Computed values

[r²SCAN] V₆Al₄MgLiO₁₆ (#166) (remark: the magnetic order is undecided): largest atom-resolved magnetic moment = 1.61 Bohr magnetons, saturation magnetisation μ_0M_s = 0.00 T, abs(P(EF)) = 0.00 %, energy of the lowest non-ferromagnetic order relative to the ferromagnetic state = -99 meV per magnetic atom
[HSE] SnMgRb₂Se₄ (#121): calculated smallest direct band-gap energy Eg,dir = 2.95 eV
[HSE06 (on a learned potential's structures, which DFT didn't relax again where its forces were small, with any size correction from that potential's own relaxations, and in HSE06's lattice)] Magnéli phase V₄O₇ (remark: here with no correction for the supercell's size): HSE06-calculated migration energy Em for 3D diffusion of H_i = 1.5 eV
[HSE06+D3] SnSe (Cmcm): calculated smallest direct band-gap energy Eg,dir = 0.56 eV, calculated SOC-corrected band gap = 0.21 eV, D_calc = 6.60 g/cm3, formation energy with respect to competing phases = 12 meV/atom [measured: SnSe (Pnma): density = 6.179 g/cm³; SnSe (orthorhombic (GeS-type, Pnma)): smallest direct gap = 1.07 eV (single crystal, 20 K, photoreflectance); SnSe (α, Pnma): band gap = 0.86 eV]
[r²SCAN] ReMo₃Si₈ (#154): formation energy per atom = -0.34 eV/atom
[r²SCAN] CaSiF₆ (#129): volume per atom = 13.3 A^3/atom
[r²SCAN] RhNaSi (#129): formation energy per atom = -0.40 eV/atom
[r²SCAN] Mn₄GeSi₃ (3-1-21) surface (#146): specific surface energy = 1.64 J/m2